In experiments on Co3PdN (Pm-3m), the ordered moment is 1.2 μB (film, for Co, magnetometry). When Co3PdN [Pm-3m] is calculated with r²SCAN, the largest atom-resolved magnetic moment is 1.74 μ_B, the volume magnetization μ0M is 1.21 T, the unsigned degree of spin polarisation at EF is 82 % and the min(E_non-FM) − EFM is 91 meV per magnetic atom.

When triclinic Pb₁₆CuZr₁₂Ti₃O₄₈ [P1, triclinic] is calculated with r²SCAN (remark: the magnetic order is undecided), the largest atom-resolved magnetic moment is 1.02 μ_B, the volume magnetization μ0M is 0.02 T, the unsigned degree of spin polarisation at EF is 16 % and the min(E_non-FM) − EFM is 0.0 meV per magnetic atom.

We ran r²SCAN on hexagonal Sc₆FeTe₂ [P-62m, hexagonal] and found that its heat of formation is -0.65 eV/atom.

When vanadium on the In site in bixbyite In₂O₃ [Ia-3, cubic] is calculated with the study of a defect in HSE06 (with r2SCAN's lattice and size correction), the donor level below the CBM (HSE06) is 0.39 eV and the min(ET − EV, EC − ET) for the deepest defect level in HSE06 is 1.17 eV.

We ran r²SCAN on NbS [P-6m2] and found that its bulk modulus B0 is 189 GPa.

When cubic Al₃₂AsN₃₁ [P-43m, cubic] is calculated with HSE, the calculated E_gap with SO coupling is 2.99 eV.

When Fe3PdAs8 [P2/m] is calculated with r²SCAN, the bulk modulus B0 is 114 GPa.

When the (130) surface of Ga5As3Te3 [Cm] is calculated with r2SCAN+rVV10, the γ_surf is 0.73 J/m^2.

When monoclinic ordered Zr₀.₅Ti₀.₅S₃ [Pm, monoclinic] is calculated with the study of doping limits (r2SCAN+rVV10, against HSE06's band edges), the n-type doping limit (E_CBM − EF) is -0.72 eV and the Fermi-level limit for hole doping, measured upward from the top of the valence band is -0.34 eV.

We ran r²SCAN on a dilute Au solute in rhombohedral Zr₃C₂ [R-3m, rhombohedral] and found that its enthalpy of dissolution per Au atom is 1.38 eV, its enthalpy of dissolution per Au atom at saturation is 2.84 eV and its relaxation volume of the Au solute is 19.1 Å^3.

When the (0 2 1) face of orthorhombic TcCd₁₁As₂₄ [C222, orthorhombic] is calculated with r²SCAN, the γ_surf is 0.56 J/m^2.

When monoclinic Ag₂ZrF₇ [P2₁/c, monoclinic] is calculated with r2SCAN+rVV10, the V/N is 12.6 Å³/atom.

When the (0 0 1) face of tetragonal LiTi₂Al₃ [P4/mmm, tetragonal] is calculated with r²SCAN, the O adsorption energy (r2SCAN) is -2.66 eV.

We ran RPBE on the (0 1 0) face of monoclinic Hf₈C₄N₃ [C2/m, monoclinic] (remark: on the Hf2CN side of (010), O next to Hf, H to C and Hf) and found that its RPBE activation energy for H₂O* dissociation is 0.06 eV and its DFT-RPBE transition state energy for dissociative chemisorption of H₂O is -0.332 eV.

In experiments on LiCaAlF6 (P-31c), the volume is 11.63 Å³/atom (diffraction). We ran r²SCAN on colquiriite LiCaAlF₆ and found that its V/N is 11.6 Å³/atom.

When LiNi2Cu3 [Pmma] is calculated with r2SCAN+rVV10, the shear elastic modulus is 59 GPa and the modulus of elasticity is 153 GPa.